[GFN1-xTB (tight binding)] ordered Si0.5Ge0.5 (P-6m2), +2.4% shear strain between [0001] and [11-20] (remark: without LO-TO splitting): highest optical phonon frequency at Γ = 371 1/cm [measured: Si0.5Ge0.5 (diamond-type random alloy, Fd-3m): highest zone-centre phonon 490 cm⁻¹ (film, 300 K, Raman scattering)]
[GGA-PBEsol] TiAuGa (F-43m) (remark: without LO-TO splitting): highest optical phonon frequency at Γ = 231 1/cm
[r²SCAN] NaAlS2 (C2/c) (remark: without LO-TO splitting): highest optical phonon frequency at Γ = 511 1/cm
[r²SCAN] PdPt2Bi2 (R-3m), -2% biaxial strain in the (0001) plane (remark: without LO-TO splitting): highest optical phonon frequency at Γ = 150 1/cm
[PET-OMat-S (machine-learned potential)] Mg2YPd2 (I4/mmm) (remark: without LO-TO splitting): highest optical phonon frequency at Γ = 334 1/cm
[LDA] Ca6Se3O2 (C2/m) (remark: without LO-TO splitting): highest optical phonon frequency at Γ = 313 1/cm
[CHGNet 0.3.0 (machine-learned potential)] Y2ZnIn (Fm-3m) (remark: without LO-TO splitting): highest optical phonon frequency at Γ = 97 1/cm
[r²SCAN] titanium dioxide (Fd-3m) (remark: without LO-TO splitting): highest optical phonon frequency at Γ = 650 1/cm [measured: TiO2 (rutile, P42/mnm): highest zone-centre phonon 826 cm⁻¹ (Raman-active B2g mode)]
[PET-OMat-S (machine-learned potential)] ordered Ge0.5Sn0.5TaC (I-4m2) (remark: without LO-TO splitting): highest optical phonon frequency at Γ = 625 1/cm
[HSE] TiSi2-type RuAl2, +0.75% uniaxial strain along [010] (remark: without LO-TO splitting): highest optical phonon frequency at Γ = 480 1/cm
[HSE] PdNiSn (P42/mmc) (remark: without LO-TO splitting): highest optical phonon frequency at Γ = 279 1/cm
[r²SCAN] InGa3SbAs3 (Amm2), at 2 GPa (remark: without LO-TO splitting): highest optical phonon frequency at Γ = 261 1/cm